compound	symmetry	case	theory	remark	result	experiment
ZrTaN	P4/nmm	-	hybrid DFT (HSE06)	-	V/N 14 Å³/atom	-
Heusler MnPd₂In	-	(001) biaxial strain, ε = -1.5%	DFT (r2SCAN)	-	N(E) within ~0.2 eV of EF 0.416 states/eV per atom; mean carrier speed at the Fermi energy 8.383 10⁵ m/s; spin polarization near EF -18.38 %; maximum local spin moment 4.304 μ_B; energy difference ΔE with respect to the unstrained lattice 0.645 meV per atom; mean in-plane normal stress in the tension-positive convention -0.636 GPa	unstrained MnPd2In (cubic, Fm-3m): ordered moment = 4.3 μB (for Mn, 4.2 K)
monoclinic SnPbGe₄	Cm	-	DFT (LDA)	-	N(E) within ~0.4 eV of EF 0.123 states/eV per atom; highest Γ-point phonon frequency of the simulation cell 274.6 1/cm	-
ZrCuPdAl	F-43m	on the lattice of ZrIrPdAl	r²SCAN+D3(BJ)-ATM	-	N(E) within ~0.2 eV of EF 0.385 states/eV per atom; mean carrier speed at the Fermi energy 4.699 10⁵ m/s; directionally averaged bare plasma frequency 3.837 eV; direction-averaged ρλ 17.17 10⁻¹⁶ Ω m²	-
monoclinic Zr₂InC	Cm	-	DFT (r2SCAN)	-	V/N 18 Å³/atom	-
Ti2Ru3Ni	R-3m	-	PET-OMat-S (machine-learned potential)	-	B0 205 GPa	-
monoclinic PbMg₄TeS₂Se₂	Cm	-	DFT (PBEsol)	-	hole effective mass (harmonic mean over directions) 0.470 mₑ; isotropic shear modulus μ (Hill approximation) 31.80 GPa; aggregate Young's modulus Y (VRH) 80.01 GPa; highest Γ-point phonon frequency of the simulation cell 304.5 1/cm; mixing enthalpy with respect to C2/m PbMg₄S₃Se₂ and C2/m PbMg₄Te₃Se₂ 8.475 meV per atom; isotropic Poisson ratio (VRH) 0.258	-
tetragonal KCdCl₂Br	P4/mmm	-	DFT (PBEsol)	-	mean electronic dielectric constant ε∞ 3.552; n∞ (orientational average) 1.885; refractive index difference ne − no 0.070	-
hexagonal ReIr₃	P6₃/mmc	-	DFT (r2SCAN)	without LO-TO splitting	ω_max(Γ) 197 1/cm	-
monoclinic Fe₉Ge	C2/m	P = 10 GPa	PBEsol+DMFT	-	largest persistent d-electron local moment in the paramagnet 2.156 μ_B; maximum instantaneous local moment of a d shell 2.505 μ_B	-
NbGeAs	P4/nmm	-	MS0	-	N(E) within ~0.2 eV of EF 0.264 states/eV per atom	-
orthorhombic NaInS	Cmcm	-	hybrid DFT (HSE06)	-	N(E) within ~0.2 eV of EF 0.041 states/eV per atom	-
tetragonal BaSn₂S₃	I4/mmm	-	DFT (LDA)	-	V/N 26 Å³/atom	BaSn2S3 (P21/m): volume = 26.70 Å³/atom (diffraction)
orthorhombic Ti₂PtAl₃	Cmmm	-	PET-OMat-S (machine-learned potential)	-	ΔEf -0.7 eV per atom	-
orthorhombic ordered Sn₀.₂₅Si₀.₇₅	Cmcm	at the lattice parameters of GeSi₃	DFT (r2SCAN)	-	mean nearest-neighbour distance 2.312 Å; average distance from the Sn site to its 4 nearest neighbors 2.477 Å	-
tetragonal Rh₃In	I4/mmm	-	r²SCAN+rVV10	-	N(E) within ~0.2 eV of EF 0.952 states/eV per atom; mean carrier speed at the Fermi energy 2.019 10⁵ m/s	-
RbKCaSnO4	P2/m	-	mBEEF	-	ΔEf -2.1 eV per atom	-
Li2HfN2	P-3m1	-	vdW-DF2	-	V/N 10 Å³/atom	-
monoclinic BeCuInSe₃	Cm	-	r²SCAN+D4	doubtful: it includes the strain energy of another functional's geometry	ΔEf -0.6 eV per atom	-
tetragonal ordered Cd₀.₇₅Zn₀.₂₅Se	I4̄2m	-	MACE-MPA-0 (machine-learned potential)	-	highest Γ-point phonon frequency of the simulation cell 185.4 1/cm	-
rhombohedral MgCd₃S₂Se₂	R3m	(0001) biaxial strain, ε = +2%	DFT (r2SCAN)	-	theoretical lowest direct band-gap energy E_dir 0.866 eV	-
rhombohedral potassium hexafluoroaurate	R3̄	-	r²SCAN+D3(BJ)-ATM	without LO-TO splitting	ω_max(Γ) 625 1/cm	-
tetragonal SrLu₂S₂H₄	I4/mmm	-	DFT (r2SCAN)	-	V/N 15 Å³/atom	-
orthorhombic FrCs₃Br₄	Cmmm	-	HSEsol	-	minimum optical phonon frequency ω_min at the Γ point (imaginary modes negative) 23.29 1/cm	-